First-principles data

| crystal | symmetry | case | experimental value | theory | remark | highest Γ-point phonon frequency [cm⁻¹] |
|---|---|---|---|---|---|---|
| ZnCdSe2 | P4/mmm | - | - | HSEsol | without LO-TO splitting | 182 |
| BaSr2ZrAl2O9 | P-3m1 | -1% biaxial strain in the (0001) plane | - | PET-OMat-S (machine-learned potential) | without LO-TO splitting | 759 |
| Ta2VN3 | P63/mmc | - | - | PET-MAD-S 1.6 (machine-learned potential) | without LO-TO splitting | 591 |
| Rb2ZnF4 | I4/mmm | on the lattice of Rb2CdF4 | - | HSE12 | without LO-TO splitting | 412 |
| rocksalt GaN | Fm-3m | - | GaN (F-43m): highest zone-centre phonon = 552 cm⁻¹ | HSE06 | without LO-TO splitting | 257 |
| Sn3S2Te4 | P3m1 | on the lattice of Zr3S2Te4 | - | rVV10 | without LO-TO splitting | 261 |
| CaInVF6 | P312 | - | - | PBEsol | without LO-TO splitting | 491 |
| Y2Ge2O7 | C2/m | -1% biaxial strain in the (001) plane | - | HSE06 | without LO-TO splitting | 989 |
| CdHg4Zn3S8 | R3m | - | - | PBEsol | without LO-TO splitting | 330 |
| KRhTe2 | P-3m1 | - | - | r2SCAN | without LO-TO splitting | 196 |
| Nb2TiSiC4 | P3m1 | +2.4% uniaxial strain along [11-20] | - | r2SCAN | without LO-TO splitting | 729 |
| MgYPt2 | Fm-3m | - | - | PET-MAD-S 1.6 (machine-learned potential) | without LO-TO splitting | 230 |
| wurtzite CdSe | - | - | - | PBEsol | without LO-TO splitting | 185 |
| VCo | Pm-3m | - | - | HISS | without LO-TO splitting | 280 |
| CaPdAg4 | F-43m | -1% biaxial strain in the (111) plane | - | PBEsol | without LO-TO splitting | 277 |
| MgCd2HgS4 | I-42m | -1% biaxial strain in the (001) plane | - | PBEsol | without LO-TO splitting | 348 |
| K2TiCl2I4 | C2/m | - | - | PET-OMat-S+D3(BJ) (machine-learned potential) | without LO-TO splitting | 353 |
| 4H-SiC | P63mc | +4.5% shear strain between [0001] and [1-100] | unstrained SiC (3-layer polytype, F-43m): highest zone-centre phonon = 795 cm⁻¹ (Raman) | LDA | without LO-TO splitting | 917 |
| wurtzite CdTe | P63mc | -0.5% uniaxial strain along [0001] | unstrained CdTe (F-43m): highest zone-centre phonon = 141 cm⁻¹ (Raman scattering) | HSE06 | without LO-TO splitting | 143 |
| Cu2SnTe3 | Imm2 | - | - | PET-MAD-S 1.6 (machine-learned potential) | without LO-TO splitting | 185 |
| CsNaCaH4 | I4mm | - | - | r2SCAN | doubtful: it relaxed to a cell whose proportions differ from the given one's by over 8%; without LO-TO splitting | 1265 |
| MgCd3SeTe3 | P3m1 | +1.5% uniaxial strain along [11-20] | - | PET-MAD-S 1.6 (machine-learned potential) | without LO-TO splitting | 269 |
| Rb3PSe4 | I-43m | - | - | PET-OMAD-S (machine-learned potential) | without LO-TO splitting | 397 |
| ZnPbAs2 | R3m | - | - | PET-OMat-S (machine-learned potential) | without LO-TO splitting | 208 |
| Mn4Al3GaGe4 | I4mm | - | - | PBEsol | without LO-TO splitting | 349 |
| AuB | I4/mmm | on the lattice of PtB | - | r2SCAN | without LO-TO splitting | 1007 |
| TiPd7 | Fm-3m | +3% biaxial strain in the (001) plane | - | EAM (force field) | without LO-TO splitting | 268 |
| La3Tl3S3TeSe2 | Cm | - | - | r2SCAN | without LO-TO splitting | 223 |
| Ba2ZnIn3 | Cm | - | - | PBEsol | without LO-TO splitting | 140 |
| LaScCu2O2Te2 | P4mm | on the lattice of LuScCu2O2Te2 | - | SevenNet-l3i5 (machine-learned potential) | without LO-TO splitting | 461 |
| HfZr2Rh | P4/mmm | - | - | r2SCAN | without LO-TO splitting | 199 |
| AgBiS2 | P-4m2 | - | - | PBEsol | without LO-TO splitting | 236 |